Computed values

| crystal | space group | case | functional | result | experiment |
|---|---|---|---|---|---|
| PbSeTeZn | R3m, No. 160 | - | LDA | wavenumber of the lowest-lying optical phonon at the Brillouin zone centre (negative if imaginary) 22.22 cm⁻¹ | - |
| wurtzite CdS | - | -2.4% strain applied along the [11-20] axis | SevenNet-l3i5 (machine-learned potential) | energy relative to the unstrained structure 2.043 meV per atom; uniaxial stress (+ tensile, − compressive) -1.034 GPa | - |
| Ag2Cu19Ni7 | P4/mmm, No. 123 | - | PBE | mean atomic volume 12.0 A^3/atom | - |
| SSeZr | - | free-standing 2D crystal, biaxial strain ε_∥ = -1.5% | WC | calculated E_gap 0.38 eV | - |
| Ga2HfMo2Sc | Amm2, No. 38 | +1.5% strain applied along the [010] axis | PBEsol | calculated E_gap 0.00 eV | - |
| ordered Mo0.5W0.5S2 | P-6m2, No. 187 | biaxially strained by +2% in the (0001) plane, cell otherwise fixed | PBE0@PBE | calculated E_gap 1.84 eV | unstrained Mo0.5W0.5S2 (alloy, P63/mmc): band gap 1.4 eV (photoluminescence at ambient conditions) |
| ordered AlTe0.5S0.5 | Fmmm, No. 69 | - | PBEsol | mean atomic volume 23.6 A^3/atom | - |
| Sb2Se2Te | R-3m | +1% biaxial strain in the (0001) plane | PBE+D3(BJ) | ε_zz (z normal to the (0001) plane) -1.109 % | - |